First-principles data

Mg$_2$HgS$_3$ in Fdd2, No. 43, Sb$_{\mathrm{Hg}}$ defect, 1 in 4; DFT-LDA; total magnetization of the cell 1 μB; maximum local spin moment 0.259 μB
HfZrVSe$_6$ in R3, No. 146; r²SCAN+D3(BJ); net magnetic moment μ 0.1 μ_B/atom
LuPb$_2$ in I4/mmm, No. 139, (100)-oriented surface, 5.8 Å film; DFT (r2SCAN); surface energy 0.7 J/m2
HgCoC4N4Se4 in P1, P substituting for N, 1 in 8; hybrid DFT (HSE06); calculated largest E$_g$ near the Fermi energy 2.325 eV; calculated ε(lowest unoccupied) − ε(highest occupied) 2.325 eV; total magnetization of the cell 6 μB; maximum local spin moment 2.566 μB
CoPtCu in I4mm, No. 107, (100)-oriented surface, 10.6 Å film; N12; mean density of states in a window of roughly ±0.2 eV centred on E$_F$ 1.170 states/eV per atom; near-E$_F$ spin polarization -68.68 %; maximum local spin moment 1.780 μB
MoPt2Se2S3Te in P1; hybrid DFT (HSE06) (remark: doubtful: it includes the strain energy of another functional's geometry); energy relative to the composition-weighted average of MoPt$_2$Se$_5$Te and MoPt$_2$S$_5$Te in their Cm forms -0.781 meV/atom
tetradymite-type Bi$_2$Se$_2$Te; DD-r²SCANH; calculated largest E$_g$ near the Fermi energy 1.255 eV; calculated ε(lowest unoccupied) − ε(highest occupied) 1.255 eV [expt.: Bi2Se2Te (alloy, R-3m): band gap = 0.25 eV (ARPES at 10-80 K)]
ZrV$_4$W in F$\bar{4}$3m, No. 216; DFT (PBEsol); mean density of states in a window of roughly ±0.4 eV centred on E$_F$ 1.263 states/eV per atom
ZrPd$_2$Si$_2$ in Cmc2$_1$, No. 36, (010)-oriented surface, 11.2 Å film; r²SCAN+D3(BJ)-ATM+SOC; work function φ 4.3 eV
Al$_6$AsP$_5$ in Cm, No. 8; DFT (PBEsol); static k value 11
Mn$_3$Co$_4$Pt in P$\bar{4}$m2, No. 115, Fe$_{\mathrm{Co}}$ defect (site 2 of 3), 1 in 16; DFT (r2SCAN) (remark: doubtful: the cells may be in different spin or electronic states, so their differences needn't come from the stated change); energy of substitution 0.2 eV
Ta$_2$W$_3$ in P4/mmm, No. 123, (101)-oriented surface, 12.5 Å film; hybrid DFT (HSE06) (remark: doubtful: it includes the strain energy of another functional's geometry); surface energy 3.9 J/m2
Cd$_3$Hg$_2$Se$_3$S$_2$ in Cm, No. 8; Stillinger-Weber (force field); transverse elastic wave velocity in the polycrystal 2.100 km/s; Debye temperature Θ$_D$ from the average sound velocity 233.4 K
rock-salt InP in Fm-3m, Al substituting for In, 1 in 16; DFT (PBEsol); mean density of states in a window of roughly ±0.4 eV centred on E$_F$ 0.499 states/eV per atom
V7Pd in I4/mmm, Ni substituting for Pd, 1 in 4; MACE-MPA-0 (machine-learned potential); energy of substitution 0.2 eV
SrMg$_2$Au$_4$Al in R$\bar{3}$m, No. 166, (10$\bar{1}$0)-oriented surface, 3.9 Å film; DFT (PBEsol); work function φ 3.2 eV
TlOCl in Pmmn, sheet, 1 layer; HSE06+BSE; binding energy E$_b$ of the lowest-energy direct exciton 0.957 eV; first bright exciton energy E$_X$ 1.623 eV
α-BiFeO$_3$; hybrid DFT (HSE06); calculated largest E$_g$ near the Fermi energy 3.437 eV; calculated ε(lowest unoccupied) − ε(highest occupied) 3.437 eV; maximum local spin moment 4.065 μB [expt.: ordered moment = 4.11 μB (rhombohedrally distorted perovskite, single crystal, for Fe)]
NiAl$_5$ in P4/mmm, No. 123; MACE-MPA-0 (machine-learned potential); E$_f$ -0.2 eV atom⁻¹
VRu4Ge3 in I4/mmm, (100) surface, 4.2 Å film; DFT (r2SCAN); calculated band-gap energy 0.0 eV
zircon-type YVO$_4$; HSE06+BSE; binding energy E$_b$ of the lowest-energy direct exciton 1.065 eV; first bright exciton energy E$_X$ 4.043 eV; BSE refractive index at 589 nm 2.105 [expt.: refractive index = 2.1 (tetragonal, single crystal, average index)]
Ti4Zr2C5 in R-3m, neutral Ti-on-Zr antisite, 33-atom cell; DFT (PBEsol); mean density of states in a window of roughly ±0.4 eV centred on E$_F$ 0.475 states/eV per atom
InGaO$_2$ in R$\bar{3}$m, No. 166, (11$\bar{2}$0)-oriented surface, 9.0 Å film; hybrid DFT (HSE06); calculated band-gap energy 0.3 eV
Sc2Te in C2/m, (100) surface, 22.5 Å film; hybrid DFT (HSE06); mean density of states in a window of roughly ±0.2 eV centred on E$_F$ 0.515 states/eV per atom
NbW2MoS8 in Imm2, Sb substituting for W, 1 in 4; r²SCAN+D3(BJ); mean density of states in a window of roughly ±0.4 eV centred on E$_F$ 0.354 states/eV per atom
Ta$_2$S$_5$ in C2/c, No. 15; DFT (r2SCAN); mean bond length at the Ta site for 6-fold coordination 2.492 angstrom
Ir6NiRu in Cmmm; PET-OMat-S (machine-learned potential); energy relative to the composition-weighted average of Ir$_3$Ni and Ir$_3$Ru in their I4/mmm forms 11.52 meV/atom
Mg2Pb5Se7 in P-1, neutral Se vacancy (site 4 of 4), 28-atom cell; HISS+SOC (remark: doubtful); calculated largest E$_g$ near the Fermi energy 0.266 eV
YInAlN$_3$ in P2$_1$, No. 4, V$_{\mathrm{Al}}$ (q = 0) defect, 36-atom cell; hybrid DFT (HSE06); avg. 1NN radial relaxation around the defect (+ outward, − inward) 0.244 angstrom; maximum atomic displacement in the host lattice 0.333 angstrom
Ni$_6$SnGeSe$_8$ in Imm2, No. 44; hybrid DFT (HSE06) (remark: doubtful: it includes the strain energy of another functional's geometry); E$_f$ -0.1 eV atom⁻¹
Mg$_2$Rh in Cmcm, No. 63, (110)-oriented surface, 12.4 Å film; DFT (PBEsol); work function φ 3.6 eV
CsCl-type PdAl, Ti$_{\mathrm{Al}}$ defect, 1 in 16; DFT (r2SCAN); cell parameter a 3.059 angstrom; ⟨d$_{NN}$⟩ (dopant site, 8-fold coordination) 2.661 angstrom; change in average atomic volume 0.750 %